First-principles data

## Li₃NiO₃ (P4₂/mnm)
r²SCAN results
density: 3.18 g/cm³
energy above competing phases: 38 meV/atom
cohesive energy: 4.26 eV/atom

## Rb₂MnS₂ (Ibam)
r²SCAN results
volume: 29.4 Å³ per atom
measured: volume = 29.44 Å³/atom (diffraction)